Simulation summary

HSE06 hybrid DFT run on Al4Te3S3 (#8) finished: calculated minimum vertical gap between the valence and conduction bands = 3.25 eV
DFT (PBE) run on ThMnGe (#129) finished: cell volume per atom = 21 Å³ per atom
r2SCAN meta-GGA run on sodium hexafluorophosphate (NaPF6) (#225) finished: cell volume per atom = 15 Å³ per atom [experimental value: volume = 13.79 Å³/atom (diffraction)]
DFT (PBE) run on CsAl7 (R-3m) finished: net spin moment = 0.0 Bohr magnetons per atom
r2SCAN run on lithium-doped ZnO with a dopant concentration of 10^20.7 cm⁻³, annealed at 400 °C after growth at 400 °C, an anion share of 0.9 and a hydrogen partial pressure of 10^0 bar (remark: hydrogen from H2 or its compound with the anion, whichever gives it the lower chemical potential) finished: Fermi energy εF at a temperature of 300 K = 0.0573 eV, log₁₀ solid solubility (cm⁻³) = 19.22, dopant supersaturation = 0.201 eV
r2SCAN (on a learned potential's structures, which DFT didn't relax again where its forces were small, with any size correction from that potential's own relaxations) run on BaTiSi3O9 (P-6c2), ion: Cu, by: interstitial, directions: 1 finished: migration energy of interstitial copper = 1.29 eV
r2SCAN+rVV10 run on Ba2Ni3N2 (Cmce) finished: cell volume per atom = 19 Å³ per atom
r2SCAN+U run on MoTeO6 (#148), gap: HSE06, wavelength: 589, thickness: 500 finished: calculated Kane parameter Ep for the transition across the lowest direct bandgap = 0.13 eV
G0W0@r2SCAN run on K2SnO3 (Pnma), start: r²SCAN finished: smallest direct quasiparticle gap from G0W0 on top of r2SCAN = 4.88 eV, energy of the minimum direct gap above Eg in r²SCAN-based G₀W₀ = 0.00 eV
r2SCAN run on MoS2 (dopant: Nb, doping density: 10^20.67/cm³, growth: 1100 °C at anion share 0.95) (remark: an upper limit) finished: log10 of the number of compensating elementary charges per cm³ = 12
DFT (PBEsol) run on UScSi (#129) finished: Hubbard-I promotion energy of an f electron into empty conduction states = 0.1 eV
HSE06 hybrid DFT run on PbBiSbO6 (#149) finished: calculated minimum vertical gap between the valence and conduction bands = 2.98 eV